Calculated properties

ilmenite-type CdGeO3; r2SCANh; calculated band gap 3.25 eV
NaLiGeF6 [P-31c]; r2SCANh; calculated band gap 8.67 eV
hexagonal Co3 Mg2 Zn1 [P6_3/mmc, No. 194]; DFT-r2SCAN; calculated band gap 0.00 eV
orthorhombic Bi1 O4 Ta1 [Pnc2, No. 30]; r2SCANh; calculated band gap 4.42 eV; vs lab value: Bi1 O4 Ta1 (P-1): band gap = 3.06 eV (powder, UV-vis diffuse reflectance)
tetragonal In2 Li3 Rh3 [I-42d, No. 122], ISPIN = 1; DFT-r2SCAN; calculated band gap 0.00 eV
orthorhombic Ag1 Br1 Hg1 S1 [Pmc2_1, No. 26]; DFT-HSE06; calculated band gap 2.59 eV
orthorhombic Al1 F5 Sr1 [P2_12_12_1, No. 19]; DFT-r2SCAN; calculated band gap 8.48 eV
KCu2IBr2 [P-4m2]; DFT-HSE06; calculated band gap 2.69 eV
monoclinic O7 Ra1 S2 [C2/c, No. 15]; DFT-HSE06; calculated band gap 6.82 eV
monoclinic Ag1 Bi2 Cl1 Se3 [P2_1/m, No. 11]; DFT-PBE; calculated band gap 0.51 eV
tetragonal Al1 Be2 Na1 Se4 [I-4, No. 82]; DFT-HSE06; calculated band gap 3.32 eV
monoclinic As2 S5 Si1 [C2, No. 5]; DFT-HSE06; calculated band gap 3.23 eV